DFT results

formula	symmetry	case	method	remark	result	lab value
HfSTe	-	two-dimensional structure, two layers, parallel, Te over Hf	PBE+D3(BJ)	-	cell parameter a 3.751 angstrom; mean NN distance 2.653 angstrom; geometric thickness (center to center of the outermost atoms) 9.602 angstrom; spacing d between monolayer centers in the bilayer 6.372 angstrom	-
HfTiCO	No. 160	-	DFT-PBEsol	-	calculated Eg 0.0 eV	-
ordered Ta0.5Nb0.5C	No. 150	-	PET-MAD-S 1.6 (machine-learned potential)	-	volume per atom 12 A^3/atom	-
ordered Mg0.5Zn0.5O	No. 123	-	GW (G₀W₀@PBE)	-	calculated Eg 3.7 eV	Mg0.5Zn0.5O (alloy, P63mc): band gap = 4.5 eV (film)
SnPbSi2CGe3	No. 25	1 + 1 superlattice	SCAN	-	volume per atom 22 A^3/atom	-
Cd2MgZnO4	P-4m2	1 + 1 superlattice	DFT-PBEsol	-	volume per atom 14 A^3/atom	-
CoCuAs2P2	No. 1	4 + 4 superlattice	DFT-PBE	-	calculated Eg 0.0 eV	-
molybdenum ditelluride	-	two-dimensional structure, two layers, parallel, Te over Te	DFT (LDA)	-	calculated Eg 1.1 eV	-
LaLuY2O6	No. 156	1 + 1 superlattice	HSE06@PBE	-	calculated Eg 5.9 eV	-
In2GaAlSb4	No. 115	-	DFT-PBE	doubtful: it includes the strain energy of another functional's geometry	formation energy from the elements -0.1 eV/atom	-
Ga3AlSb2As2	No. 25	2 + 2 superlattice	PET-MAD-S 1.6 (machine-learned potential)	-	volume per atom 26 A^3/atom	-
ordered SnS1.5Se0.5	No. 156	-	PBE+D3(BJ)	-	formation energy from the elements -0.5 eV/atom	-
MnNi6Co	No. 38	-	r2SCAN+rVV10	-	magnetic moment 1.2 Bohr magnetons per atom	-
cubic lanthanum titanium trioxide	No. 221	-	DFT-r2SCAN	-	calculated Eg 0.0 eV	LaTiO3 (Pnma): band gap = 0.2 eV (300 K, optical conductivity)
gallium selenide	-	two-dimensional structure, two layers, turned 180°, Se over Se	DFT (LDA)	-	EA 4.0 eV	-
BaNi2P2	No. 139	-	WC	doubtful: it includes the strain energy of another functional's geometry	formation energy from the elements -0.8 eV/atom	-
BaTaO3	Pm-3m	-	DFT (LDA)	doubtful	near-Fermi-level density of states (DOS, window half-width ≈ 0.4 eV) 0.228 states/eV per atom	-
Cu2PdSn	Pmn21	-	DFT-PBE	-	near-Fermi-level density of states (DOS, window half-width ≈ 0.4 eV) 0.347 states/eV per atom	-
Mo6AlIr	P-4m2	2 + 2 superlattice	DFT-r2SCAN	-	near-Fermi-level density of states (DOS, window half-width ≈ 0.4 eV) 0.791 states/eV per atom	-
TaNbW2C2N2	Pmm2	1 + 1 superlattice	DFT-PBEsol	-	near-Fermi-level density of states (DOS, window half-width ≈ 0.4 eV) 0.138 states/eV per atom	-
thallium(I) oxide	-	two-dimensional structure, two layers, turned 180°, Tl over Tl	PBEsol+D3(BJ)	doubtful	work function φ 4.5 eV	-
CsTlCl3	Fm-3m	-	DFT-PBE	-	electron band mass 0.33 m_0	-
ordered In0.5Ga0.5Se	-	two-dimensional structure	PBE+D3(BJ)	doubtful	IP 5.8 eV	-
tungsten diselenide	-	two-dimensional structure, two layers, turned 180°, Se over a hollow	PBE+D3(BJ)	-	cell parameter a 3.284 angstrom; mean NN distance 2.535 angstrom; geometric thickness (center to center of the outermost atoms) 9.867 angstrom; spacing d between monolayer centers in the bilayer 6.497 angstrom	-